DFT results

Task: estimate the r²SCAN+rVV10 result for Ba4MnP4 (space group P42/nmc).
Answer: ΔE_f -1.09 eV/atom

Task: estimate the r²SCAN+rVV10 result for ZnSr₂P (space group Amm2, orthorhombic).
Answer: V/N 27.4 A^3/atom

Task: estimate the DFT (r2SCAN) result for Ti2GeSi (space group P21/m).
Answer: average partial charge on titanium by Bader partitioning 1.26 e, average partial charge on germanium by Bader partitioning -1.20 e and average partial charge on silicon by Bader partitioning -1.31 e

Task: estimate the r²SCAN shifted to the HSE06 gap result for KMg₆P₇O₂₄ (space group P2₁/m, monoclinic).
Answer: long-wavelength refractive index 1.60, electronic dielectric constant 2.56, RI at 589 nm 1.61, long-wavelength birefringence 0.009, birefringence at 589 nm 0.010 and ν_d 89

Task: estimate the DFT (r2SCAN) result for Au₂MgSr₂ (space group P4/mbm, tetragonal).
Answer: CIE 1976 lightness 86, color coordinate a* -4, CIELAB yellow-blue coordinate b* 4 and chroma in the CIE L*a*b* colour space 6

Q: What does DFT (r2SCAN) give for Pt₂BaSi (space group Pnma, orthorhombic)?
A: The density ρ is 10.2 g/cm^3.

Task: estimate the hybrid DFT (HSE06) result for BiSb3Te6 (space group R3m).
Answer: calculated minimum direct band gap 0.54 eV, calculated band-gap energy (incl. SOC) 0.12 eV and calculated direct band gap with SOC 0.16 eV
Experiment gives BiSb3Te6 (alloy, R-3m) a band gap of 0.17 eV (FTIR absorption edge).

Task: estimate the DFT (r2SCAN) result for Pd₈Mn₂Nb (space group C2/m, monoclinic).
Answer: size of the Mn NMR quadrupolar coupling C_Q 11.1 MHz and highest Mn NQR frequency 3.00 MHz